First-principles data

With r²SCAN+rVV10, we obtain for CdCu2GeS2Se2 [Fmm2, No. 42] (remark: doubtful: it includes the strain energy of another functional's geometry) a formation energy of -0.47 eV per atom.
With GGA-PBEsol, we obtain for Ni3Rh2 [I4/mmm, No. 139] a transverse wave speed cT in a polycrystalline solid of 3.104 km/s and a θD from elastic constants of 454.8 K.
Calculations on Al5InN4Sb2 [R3, No. 146] with GGA-PBEsol yield a compression modulus of 85 GPa.
Calculations on Cu2GaInS2Se2 [Fmm2, No. 42] (-2.25% uniaxial strain along [010]) with HSE yield a calculated Eg (direct) of 1.166 eV. In the lab, Cu2GaInS2Se2 (alloy, I-42d) shows a band gap of 1.56 eV (nanostructure, 295 K, optical absorption).
Calculations on Ti2NiAu [P4mm] (+2.4% biaxial strain in the (100) plane) with GGA-PBEsol yield a lowest optical phonon frequency at Γ (imaginary shown as negative) of 120.6 cm^-1.
With GGA-PBEsol, we obtain for Al3AsP2 [Imm2, No. 44] (-0.8% biaxial strain in the (001) plane) a calculated Eg (direct) of 1.429 eV.
With SOGGA, we obtain for Al2ScSn [P4/mmm, No. 123] (on the lattice of Mg2ScSn) a calculated energy gap of 0.00 eV.
Calculations on AsTeZn [Pmn21, No. 31] with HSE yield a density of states N(E) averaged over approximately EF ± 0.2 eV of 0.355 states/eV per atom.
Calculations on InPO4 [Cmmm] (+1.8% shear strain between [010] and [100]) with GGA-PBEsol (remark: doubtful: two programs disagree under PBEsol) yield a lowest optical phonon frequency at Γ (imaginary shown as negative) of -52.16 cm^-1.
With MACE-MPA-0 (machine-learned potential), we obtain for Co3IrPt8 [C2/m, No. 12] a formation energy of -0.03 eV per atom.
With evGW0@PBEsol, we obtain for bixbyite indium sesquioxide (+1.2% biaxial strain in the (001) plane) a calculated energy gap of 1.72 eV. Experimentally, unstrained In2O3 (cubic bixbyite, Ia-3) has an optical gap of 3.75 eV.
Calculations on A15 Nb3Si [Pm-3n, No. 223] with OFR2 yield a density of states N(E) averaged over approximately EF ± 0.2 eV of 1.306 states/eV per atom.
Calculations on cinnabar-type mercuric selenide [P3221, No. 154] (-1.5% biaxial strain in the (11-20) plane) with HSE06+D3(BJ) yield an average volume per atom of 24.5 Å³ per atom. In the lab, unstrained HgSe (F-43m) shows a volume of 27.98 Å³/atom (diffraction).
With DFT-LDA, we obtain for AsIZn [Cmcm, No. 63] (remark: without LO-TO splitting) a maximum zone-center phonon frequency (no LO-TO splitting) of 284 cm^-1.
With MS0, we obtain for strontium orthosilicate [Fddd, No. 70] (remark: doubtful) a hole conductivity effective mass (directional harmonic mean) of 2.301 m0.
With HSE, we obtain for cadmium(II) sulfide [P63mc, No. 186] (at 6 GPa) a calculated energy gap of 2.41 eV. In the lab, CdS (phase not stated) at ambient pressure shows a band gap of 2.4 eV (bulk crystal).
With GGA-PBEsol, we obtain for BaSc2HfO6 [R3] (remark: doubtful) a hole conductivity effective mass (directional harmonic mean) of 3.104 m0.
Calculations on Bi2Cu2Zr [P-3m1, No. 164] with GGA-PBEsol yield a lowest optical phonon frequency at Γ (imaginary shown as negative) of 57.76 cm^-1.
Calculations on Al5Sb3As2 [Cm] with r²SCAN yield a calculated energy gap of 1.40 eV.
With HSE, we obtain for BaK2Mo2O8 [R-3m, No. 166] a calculated energy gap of 5.98 eV.
With r²SCAN, we obtain for CoNiB2 [Amm2] (at 8 GPa) a total EPC strength λ of 0.343 and an electronic mean free path at T = 300 K of 6.628 nm.
Calculations on HfS6SnZr [Cm, No. 8] (+2% biaxial strain in the (001) plane, other dimensions held) with evGW0@PBEsol yield a calculated energy gap of 1.57 eV.
With GGA-PBEsol, we obtain for magnesium iron hexahydride [Fm-3m, No. 225] (at 10 GPa) a compression modulus of 122 GPa. When Mg2FeH6 (Fm-3m) is measured, the bulk modulus is 75.4 GPa (powder, high-pressure synchrotron X-ray diffraction).
With HSE, we obtain for W3Co [Pm-3n] (on the lattice of V3Co) a calculated energy gap of 0.00 eV.
With GGA-PBEsol, we obtain for BiGa5P4 [R3m, No. 160] a density of states N(E) averaged over approximately EF ± 0.2 eV of 0.139 states/eV per atom.
Calculations on chalcopyrite CuBSe2 [I-42d] (-3% uniaxial strain along [110]) with PET-MAD-S 1.6 (machine-learned potential) yield a total energy per atom referenced to zero strain of 6.923 meV/atom and a σ (uniaxial, tension positive) of -4.363 GPa.
With TPSSh, we obtain for Cu2GeMgTe4 [I-42m, No. 121] (remark: doubtful) a calculated Eg (direct) of 0.768 eV.
With GGA-PBEsol, we obtain for SbSeSn [Pmn21, No. 31] a lowest optical phonon frequency at Γ (imaginary shown as negative) of 17.38 cm^-1.
With r²SCAN, we obtain for Rh3Pd3Zn3InGa2 [Cmm2] a longest Ga bond length in the first coordination shell of 3.111 Å.
With r²SCAN+rVV10, we obtain for Al2RuW [I4/mmm, No. 139] an average volume per atom of 14.5 Å³ per atom.
With GGA-PBEsol, we obtain for Sn2TaTi3 [P-3m1, No. 164] a lowest optical phonon frequency at Γ (imaginary shown as negative) of 96.89 cm^-1, a phonon-limited in-plane resistivity ρab at 300 K of 88.99 μΩ·cm, a c-axis resistivity due to electron-phonon scattering at 300 K of 50.22 μΩ·cm, a total EPC strength λ of 0.382 and an electronic mean free path at T = 300 K of 3.065 nm.
Calculations on Al3Ba2Cu6Sr [C2/m, No. 12] with rMS-RPBEl yield a formation energy of -0.19 eV per atom.